DFT results

## Ni5Ta in Cmmm, (131) face, NM calculation
r2SCAN meta-GGA results
surface energy: 2.37 J/m²

## HgAu7 in Fm-3m
r2SCAN+rVV10 results
shear modulus G: 15 GPa
elastic modulus: 43 GPa

## InSbSe in Pnma
HSE06 with spin-orbit coupling where it matters, at 300 K results
m*_DOS,h (HSE06): 0.86 m0

## MnOCl in P21/m, (001) surface
r2SCAN+rVV10 results
surface energy: 0.13 J/m²

## Bi2Ni3S2 in C2/m
r2SCAN+rVV10 results
bulk modulus B: 74 GPa

## Cd2BeO3 in Cmc21
HSE06 hybrid DFT results
calculated Eg: 2.20 eV

## KZnCO3F in P-6c2
r2SCAN+rVV10 results
formation energy: -2.04 eV/atom

## InCdMg6 in P-6m2, (0001) face
r2SCAN meta-GGA results
remark: on the Mg3In side of (0001), nearest to Mg
r²SCAN barrier height Eb for dissociative chemisorption of gaseous H2: 1.038 eV
r2SCAN TS energy for H2 dissociation relative to the gas-phase molecule and clean surface: 1.04 eV

## ordered GeSe0.5S0.5 in P2_1/m
HSE06 hybrid DFT results
calculated Eg: 1.55 eV
experimental value: GeSe0.5S0.5 (alloy, Pnma): band gap = 1.38 eV (polarised absorption and photoreflectance)

## PtGeBi in P2/m
r2SCAN meta-GGA results
bulk modulus B: 98 GPa

## α-Se4N4
r2SCAN+rVV10 results
crystallographic density Dx: 4.26 g/cm3
energy above the lowest-energy combination of other phases: 832 meV/atom
cohesion energy: 2.94 eV/atom
experimental value: density = 4.2 g/cm³ (monoclinic)

## Al2VO5 in Cmcm
HSE06 hybrid DFT results
calculated Eg: 2.24 eV

## C6Te2F12 in P2_1/c, (011) face
r2SCAN+rVV10 results
remark: about 0.4 eV less on a face of like energy
electron affinity at the semilocal level: 4.22 eV
semilocal IP: 6.34 eV

## PdHf7Zr8O32 in P1
r2SCAN meta-GGA results
shear modulus G: 102 GPa
elastic modulus: 261 GPa

## TaLu3O7 in C222_1, start: r²SCAN
G₀W₀@r2SCAN results
lowest direct QP gap from one-shot GW starting from r2SCAN: 5.88 eV
ΔEg (direct minus fundamental, G0W0 from r²SCAN): 0.18 eV

## SnY4N3 in P6_3/mmc, (21-30) face
r2SCAN+rVV10 results
remark: perhaps lowered by a distortion
surface energy: 1.63 J/m²